DFT results

[G0W0 from r2SCAN] AlGeSe [R-3m] (remark: or more): one-shot GW effective mass of holes in the heaviest direction = 50 mₑ
[G0W0 from r2SCAN] strontium bismuth oxide (SrBi2O6) [P-31m]: onset of fast impact ionization (II) by conduction electrons in one-shot GW = 7.52 eV, calculated G₀W₀ QP energy gap taken as input to the ionization rates = 3.10 eV, G0W0 electron lifetime at 15 eV above the CBM = 1.96 fs [lab value: band gap 1.93 eV (PbSb2O6 type)]
[isotropic Eliashberg theory in r2SCAN] NiRu3Al4 intermetallic [Im-3m], spin-orbit: if heavy: r2SCAN superconducting transition temperature from isotropic Eliashberg theory including any spin-orbit correction = 0.0 K
[r2SCANh] β-Al2TiO5 [Cmcm]: static dielectric constant = 14
[r2SCAN+rVV10] KPt2S3 [R-3m]: volume per atom = 22 Å^3/atom [lab value: volume 22.63 Å³/atom (diffraction)]
[r2SCAN+rVV10] yttrium tantalum oxide (YTa3O9) [P21/m]: mass density = 8.09 g/cc, decomposition energy (negative if stable) = 2 meV atom⁻¹, E_coh per atom = 7.59 eV per atom
[HSE] magnesium manganese fluoride (MgMnF6) [R-3]: calculated min. direct gap = 5.26 eV
[Boltzmann equation in r2SCAN] aluminum tantalum oxide (AlTaO4) [Pbcn]: proportion of κL due to wave-like phonon tunnelling at 300 K (Boltzmann equation, r2SCAN) = 5.53 %, r2SCAN Boltzmann-transport lattice thermal conductivity anisotropy (highest/lowest direction) at 300 K = 2.04, minimum principal component of κph(300 K) from the BTE at the r²SCAN level = 6.89 W/m-K, mean relative phonon linewidth at 300 K (r2SCAN) = 1.2 %, isotropic average of the lattice thermal conductivity at 300 K at the r2SCAN level = 11.2 W/m-K [lab value: AlTaO4 (C2/m): thermal conductivity 3.9 W/(m K) (polycrystal, 94.5% dense, 298 K, laser flash with DSC heat capacity)]